First-principles data

Task: estimate the DFT (r2SCAN) result for BaZrN2 [R-3m] (+1.6% biaxial strain in the (10-10) plane) (remark: doubtful: the average over energy may be far from the value at the Fermi level itself, and can even change the other way).
Answer: mean density of states in a window of roughly ±0.2 eV centred on EF 0.074 states/eV per atom

Q: What does DFT-PBEsol give for Mn7Ni [Pmmm, No. 47] (remark: doubtful)?
A: The mean density of states in a window of roughly ±0.2 eV centred on EF is 1.246 states/eV per atom, the spin polarization near the Fermi level is 16.35 % and the maximum atom-resolved spin moment is 1.595 μB.

Task: estimate the DFT-PBEsol result for Hf3Mn2Ag [P4/mmm, No. 123] (at 10 GPa).
Answer: calculated electronic band gap 0.00 eV

Q: What does rev-vdW-DF2 give for C20H8N2S4 [P2_1, No. 4] (at 1.5 GPa)?
A: The volume per atom is 11.0 Å3/atom.
When C20H8N2S4 (P21) at ambient pressure is measured, the volume is 12.16 Å³/atom (298 K, diffraction).

Task: estimate the DFT-PBEsol result for In9SnBi2 [P4/mmm, No. 123].
Answer: calculated electronic band gap 0.00 eV

Task: estimate the OFR2 result for CaAu5Ga2 [Immm, No. 71].
Answer: calculated electronic band gap 0.00 eV

Task: estimate the PBEsol+DMFT result for KCr2F7 [Cmmm] (on the lattice of KTi2F7).
Answer: largest persistent d-electron local moment in the paramagnet 2.938 μB and instantaneous d-shell moment (maximum over sites) 3.013 μB

Q: What does DFT-PBEsol give for Hf3InO [Cmcm, No. 63]?
A: The volume per atom is 17.3 Å3/atom.

Task: estimate the DFT (LDA) result for Mn2SbBi [R-3m, No. 166].
Answer: mean density of states in a window of roughly ±0.2 eV centred on EF 0.602 states/eV per atom, Fermi-surface average of vF 5.257 10⁵ m/s, spin polarization near the Fermi level -9.26 % and maximum atom-resolved spin moment 3.787 μB

Task: estimate the DFT (LDA) result for Sn3Ge5 [P-43m].
Answer: lowest zone-center optical phonon frequency (negative if imaginary) 57.00 cm^-1

Task: estimate the vdW-DF-cx result for CaYCo2Si [Imm2, No. 44] (using the CaYCo2Ga cell parameters).
Answer: mean density of states in a window of roughly ±0.2 eV centred on EF 0.939 states/eV per atom

Q: What does SG4 give for MgZrBi [P4/nmm, No. 129]?
A: The lowest zone-center optical phonon frequency (negative if imaginary) is 64.56 cm^-1.